Task: estimate the HSE06 result for orthorhombic Rh3NiAl6 (Amm2, orthorhombic) (P = 12 GPa).
Answer: average DOS within approximately ±0.2 eV of the Fermi level 0.332 states/eV per atom

Task: estimate the BLYP result for orthorhombic Cu3SbS4 (Amm2, orthorhombic) (Ima2-ordered) (remark: doubtful: it includes the strain energy of another functional's geometry).
Answer: E_form -0.2 eV atom⁻¹
When Cu3SbS4 (I-42m) is measured, the formation enthalpy is -248 kJ/mol (powder, 298 K, EMF).

Task: estimate the r2SCAN result for rhombohedral Hf3Co4Al (R-3m, rhombohedral).
Answer: net magnetic moment μ 0.4 μB per atom

Task: estimate the r2SCAN+rVV10 result for trigonal Mo2MnS2Se4 (P3m1, trigonal) (remark: not the ground state).
Answer: net magnetic moment μ 0.3 μB per atom

Q: What does PBEsol give for Ti2PtNiSi2 (R3m) (+1.2% uniaxial strain along [11-20])?
A: The computed band-gap energy is 0.9 eV.

Q: What does PBEsol give for orthorhombic ZrAuSb (Pnma, orthorhombic)?
A: The E_form is -0.5 eV atom⁻¹.

Task: estimate the LDA result for tetragonal Ba2Pt3CuSn4 (P-4m2, tetragonal) (P = 1.5 GPa).
Answer: computed band-gap energy 0.0 eV

Q: What does r2SCAN give for tetragonal La4Al2O (I4/mmm, tetragonal)?
A: The lattice parameter a is 4.901 Å, the cell length c is 16.83 Å, the D_calc is 5.140 g/cc, the mean distance to the closest neighbouring atom is 2.808 Å, the shortest center-to-vertex distance in the Al coordination polyhedron is 3.192 Å and the first-shell Al bond distance (max.) is 3.534 Å.

Q: What does r2SCAN give for orthorhombic AlRhCu2Ni2 (Imm2, orthorhombic)?
A: The E_form is -0.1 eV atom⁻¹.

Q: What does PET-OMat-S (machine-learned potential) give for HgGa4As4S (R3m) (-1.2% biaxial strain in the (10-10) plane)?
A: The strain energy per atom is 2.623 meV/atom and the average in-plane stress (σ_xx + σ_yy)/2 (tensile > 0) is -1.461 GPa.

Q: What does LAK give for monoclinic SnGe5S6 (P2/m, monoclinic) (remark: doubtful: it includes the strain energy of another functional's geometry)?
A: The E_form is -0.1 eV atom⁻¹.

Task: estimate the MACE-MPA-0 (machine-learned potential) result for rhombohedral MgPd4O8 (R-3m, rhombohedral).
Answer: E_form -0.8 eV atom⁻¹

Q: What does PBEsol give for Sc3Sn (Pm-3m) (remark: doubtful: two programs disagree under PBEsol)?
A: The reflectance at 589 nm is 53.70 %, the absorption index k at 589 nm is 3.072 and the index of refraction n for 193 nm light is 0.815.

Q: What does HSEsol give for SeOCl2 (P21/m) (at 1.5 GPa)?
A: The lowest photon energy hν with α ≥ 10 μm⁻¹ is 4.311 eV, the reflectance at 589 nm is 13.21 %, the index of refraction n for 589 nm light is 2.142, the absorption index k at 589 nm is 0.000, the index of refraction n for 193 nm light is 1.477 and the absorption index k at 193 nm is 1.181.

Task: estimate the r2SCAN+D3(BJ) result for RbH2I (Pmmn) (remark: doubtful: it relaxed to a cell whose proportions differ from the given one's by over 8%).
Answer: E_form -0.9 eV atom⁻¹

Q: What does PBEsol give for monoclinic La2Ni2O5 (C2/c, monoclinic)?
A: The net magnetic moment μ is 0.1 μB per atom.